Simulation summary

According to PBE+D3, monazite europium phosphate has a volume per atom of 12.1 Å^3/atom. In experiments on it, the volume is 11.57 Å³/atom (diffraction).
At the PBE+D3 level, B4C (boron carbide) (space group Cm, No. 8) shows a static dielectric constant κ of 8.2. In the lab, B4C (rhombohedral, R-3m) shows a static permittivity of 10.
At the r2SCAN0 level, 2D layered perovskite cesium antimony iodide shows a lattice constant a of 8.527 Å and a cell parameter along the c axis of 10.482 Å. In the lab, Cs3Sb2I9 (P-3m1) shows a = 8.407, c = 10.399 Å (layered polymorph, 300 K, powder XRD).
According to MS2, alpha-chromium has a spin contribution to the Cr magnetic moment of 1.81 Bohr magnetons. In the lab, it shows an ordered moment of 0.41 μB (for Cr).
According to BLYP, Tl-2212 (Tl-2212) has a volume per atom of 15.9 Å^3/atom. When it is measured, the volume is 14.52 Å³/atom (diffraction).
According to HSEsol, inverse spinel cobalt ferrite (space group Imma, No. 74) has a rigidity modulus μ of the isotropic aggregate of 76.2 GPa, an isotropic Young's modulus of 204 GPa and a polycrystalline Poisson's ratio ν of 0.337. Experiment gives CoFe2O4 (Fd-3m) a Poisson's ratio of 0.307 (polycrystal, 95% dense, ultrasonic longitudinal and transverse speeds).
At the RPBE level, orthorhombic LuFeO3 (space group Pnma, No. 62) shows a calculated band gap of 0.76 eV. When it is measured, the band gap is 2.06 eV (orthorhombic perovskite, powder, UV-vis absorbance).
According to AM05, Ag5SbS4 (space group Cmc21, No. 36) has a volume per atom of 20.5 Å^3/atom. Experimentally, Ag5SbS4 (Cmc21) has a volume of 21.06 Å³/atom (diffraction).
At the rVV10 level, almandine (Fe3Al2Si3O12) (remark: in its own antiferromagnetic order) shows a magnetization M of 0.00 Bohr magnetons per atom.
According to PBE0, RbSb (space group P212121, No. 19) has a volume per atom of 43.7 Å^3/atom. Experimentally, it has a volume of 42.17 Å³/atom (diffraction).
According to B3LYP, chalcopyrite TlCuSe2 has a volume per atom of 27.3 Å^3/atom. As measured, it has a volume of 24.81 Å³/atom (diffraction).
According to r2SCAN+rVV10, A15 trichromium silicide has an enthalpy of formation of -0.18 eV per atom. Experiment gives it a formation enthalpy of -30 kcal/mol (298 K).